DFT results

aluminum chloride, free-standing 2D crystal, under an in-plane biaxial strain of +2% by DFT (PBE) (remark: without LO-TO splitting) → highest zone-center phonon frequency 461 cm-1
zincblende GeSi by r2SCAN meta-GGA (remark: without LO-TO splitting) → highest zone-center phonon frequency 415 cm-1; vs observed: Si0.5Ge0.5 (diamond-type random alloy, Fd-3m): highest zone-centre phonon = 490 cm⁻¹ (film, 300 K, Raman scattering)
IrPtSi2 (Pmn21) by MACE-MPA-0 (machine-learned potential) (remark: without LO-TO splitting) → highest zone-center phonon frequency 407 cm-1
CoFe2Ni (Pmm2) by EAM (force field) (remark: without LO-TO splitting) → highest zone-center phonon frequency 297 cm-1
CaF2-type cobalt disilicide by r2SCAN meta-GGA (remark: without LO-TO splitting) → highest zone-center phonon frequency 348 cm-1
FeSi-type ruthenium monosilicide by SevenNet-0 (machine-learned potential) (remark: without LO-TO splitting) → highest zone-center phonon frequency 304 cm-1
orthorhombic magnesium silicon nitride (Pna21) by DFT (PBEsol) (remark: without LO-TO splitting) → highest zone-center phonon frequency 947 cm-1; vs observed: highest zone-centre phonon = 1026 cm⁻¹ (wurtzite-derived orthorhombic, powder, Raman)
cesium chloride (Pm-3m), ε_biax = -1.5% in the (110) plane by DFT-LDA (remark: without LO-TO splitting) → highest zone-center phonon frequency 128 cm-1; vs observed: CsCl (Pm-3m): highest zone-centre phonon = 101 cm⁻¹ (film, far-infrared transmission)
BeCd2MgTe4 (Cm) by MACE-MPA-0+D3(BJ) (machine-learned potential) (remark: without LO-TO splitting) → highest zone-center phonon frequency 456 cm-1
MoS2Se2W (P-6m2), uniaxial [1-100] strain of +1.5%, laterally clamped by PBE+D3(BJ) (remark: without LO-TO splitting) → highest zone-center phonon frequency 420 cm-1
ScInN2 (P4/mmm), -1% uniaxial strain along [110] by SevenNet-l3i5+D3(BJ) (machine-learned potential) (remark: without LO-TO splitting) → highest zone-center phonon frequency 484 cm-1
AsBrGa2 (R3m), biaxially strained by +1% in the (0001) plane, cell otherwise fixed by rev-vdW-DF2 (remark: without LO-TO splitting) → highest zone-center phonon frequency 259 cm-1
MgSe4Zn3 (Pm-3m) by DFT (PBE) (remark: without LO-TO splitting) → highest zone-center phonon frequency 225 cm-1
cubic perovskite cesium lead bromide, [110], [001] shear strain component = +4.5% by CHGNet 0.3.0+D3(BJ) (machine-learned potential) (remark: without LO-TO splitting) → highest zone-center phonon frequency 118 cm-1
CsCuI3 (P63/mmc) by PET-OMat-S (machine-learned potential) (remark: without LO-TO splitting) → highest zone-center phonon frequency 118 cm-1
CuRb5Se3 (P-62m), ε_biax = +2% in the (11-20) plane by DFT (PBE) (remark: without LO-TO splitting) → highest zone-center phonon frequency 170 cm-1
BaK3 (Fm-3m) by SevenNet-l3i5 (machine-learned potential) (remark: without LO-TO splitting) → highest zone-center phonon frequency 139 cm-1
zincblende boron arsenide, biaxially strained by -2.4% in the (001) plane, cell otherwise fixed by PET-OMat-S (machine-learned potential) (remark: without LO-TO splitting) → highest zone-center phonon frequency 719 cm-1; vs observed: unstrained BAs (zinc blende, F-43m): highest zone-centre phonon = 697.7 cm⁻¹ (single crystal, Raman spectroscopy)
boron phosphide (P-6m2) by r2SCAN+rVV10 (remark: without LO-TO splitting) → highest zone-center phonon frequency 988 cm-1; vs observed: BP (zinc blende, F-43m): highest zone-centre phonon = 794 cm⁻¹ (300 K, Raman scattering)
GeO8Zr3 (C2/m) by MACE-MPA-0 (machine-learned potential) (remark: without LO-TO splitting) → highest zone-center phonon frequency 736 cm-1
HfSSe (P3m1), [1-100], [0001] shear strain component = +4.5% by SevenNet-l3i5+D3(BJ) (machine-learned potential) (remark: without LO-TO splitting) → highest zone-center phonon frequency 318 cm-1
Ba2NbO6Sn (P4/mmm) by MACE-MPA-0 (machine-learned potential) (remark: without LO-TO splitting) → highest zone-center phonon frequency 470 cm-1
w-boron nitride (P63mc), ε_biax = -2.4% in the (0001) plane by revPBE+D3 (remark: without LO-TO splitting) → highest zone-center phonon frequency 1171 cm-1; vs observed: unstrained BN (hexagonal, AA' stacking, P63/mmc): highest zone-centre phonon = 1367 cm⁻¹ (infrared spectroscopy)
HgSSeZn (R3m) by DFT (PBE) (remark: without LO-TO splitting) → highest zone-center phonon frequency 276 cm-1